Simulation summary

When the (11-20) surface of AlGaAs2 (P3m1) (12.0 Å film) is calculated with PBEsol, the computed minimum direct energy gap is 1.373 eV.
We ran HSE03 on monoclinic magnesium zinc oxide (MgZnO₂) (Cm) and found that its computed energy band gap is 3.52 eV. Measurements on Mg0.5Zn0.5O (alloy) find a band gap of 4.5 eV (film).
We ran AM05 on Sr2CuO4 (I4/mmm) (remark: doubtful) and found that its mean density of states in a window of roughly ±0.4 eV centred on EF is 0.465 states/eV per atom.
We ran r2SCAN+rVV10 on the (11-20) surface of CoAg2Sn2 (P-6m2) (8.8 Å film) and found that its mean density of states in a window of roughly ±0.2 eV centred on EF is 0.577 states/eV per atom.
We ran PBEsol on a neutral aluminum monovacancy (V_Al) in orthorhombic zinc gallium aluminum oxide (ZnGaAlO₄) (Imma) (28-atom host supercell) and found that its computed largest energy gap near the Fermi level is 2.498 eV and its computed energy of the lowest unoccupied state relative to the highest occupied state is 0.000 eV.
We ran r2SCAN+D3(BJ) on a 2D sheet of monoclinic AsPTe₃ (C2/m) (2-layer slab) and found that its computed energy band gap is 0.46 eV.
We ran PET-OMat-S (machine-learned potential) on the (0001) facet of dhcp copper (6.3 Å thick film) and found that its surface energy per unit area is 1.43 J m⁻². As measured, Cu (Fm-3m) has a mean surface energy of 1.67 J/m² (near melting point).
When rhombohedral strontium nitride fluoride (Sr₂NF) (R-3m) is calculated with PBE, the lowest ω_opt(Γ) (< 0 if imaginary) is 99.01 cm⁻¹.
When the (11-20) facet of trigonal InAlCO (P3m1) (6.8 Å thick film) is calculated with PBE, the computed energy band gap is 0.00 eV.
We ran r2SCAN on the (0001) surface of hcp Li (P63/mmc) (15.0 Å film) and found that its work function Φ is 3.26 eV. Experiment gives Li (Im-3m) a work function of 2.9 eV.
When the (001) surface of GeSiO4 (P21) (14.1 Å film) is calculated with PBE+D3(BJ) (remark: doubtful: it includes the strain energy of another functional's geometry), the surface energy per unit area is 1.59 J m⁻².
We ran SevenNet-l3i5 (machine-learned potential) on TiBrCl (P4/nmm) and found that its V/N is 23.2 Å3/atom.
We ran PBEsol on neutral antisite germanium on the silicon sublattice (Ge_Si) in orthorhombic SiGe (Imm2) (32-atom host supercell) and found that its computed energy of the lowest unoccupied state relative to the highest occupied state is 0.000 eV.
We ran MACE-MPA-0 (machine-learned potential) on the (11-20) surface of In2CS (R3m) (7.7 Å film) and found that its surface energy per unit area is 0.57 J m⁻².
We ran PBE on the (001) facet of B20 ruthenium monosilicide (9.5 Å thick film) and found that its mean nearest-neighbor separation is 2.418 Å, its slab thickness between the outermost nuclei is 7.829 Å and its minimum interatomic distance is 2.392 Å.
When bismuth replacing germanium (Bi_Ge) (site 6 of 6) in trigonal Ge₃C (P3m1) (substituted fraction x = 1/24) is calculated with PBEsol, the a-axis length is 3.578 Å, the lattice parameter c is 12.54 Å, the mean dopant-site bond length (CN = 4) is 2.719 Å and the change in average atomic volume is 1.387 %.
We ran PBE on triclinic In₂Ga₃AlAs₅P (P1) and found that its ΔHf is -0.33 eV per atom.
When tellurium replacing selenium (Te_Se) in a sheet of In₂SeS (substituted fraction x = 1/9) is calculated with PBEsol (remark: doubtful), the EA is 4.39 eV.
We ran LDA on rhombohedral NaSbTe₂ (R-3m) (remark: doubtful: it includes the strain energy of another functional's geometry) and found that its ΔHf is -0.45 eV per atom.
When antimony replacing sulfur (Sb_S) (site 2 of 2) in trigonal SnPtS₂Se₂ (P3m1) (substituted fraction x = 1/8) is calculated with HSEsol, the computed energy of the lowest unoccupied state relative to the highest occupied state is 0.000 eV.
We ran HSE06@PBE on potassium replacing silver (K_Ag) in CABB double perovskite (substituted fraction x = 1/4) and found that its computed energy of the lowest unoccupied state relative to the highest occupied state is 2.139 eV.
When the (11-20) facet of trigonal CSi₃ (P3m1) (5.1 Å thick film) is calculated with LDA (remark: doubtful: it includes the strain energy of another functional's geometry), the surface energy per unit area is 1.20 J m⁻².
When the (11-20) facet of hexagonal SrIn₂SbP (P6₃mc) (8.8 Å thick film) is calculated with PBE, the EA is 3.42 eV.
When the (010) surface of NbW (Cmmm) (9.0 Å film) is calculated with PBE, the work function Φ is 4.60 eV.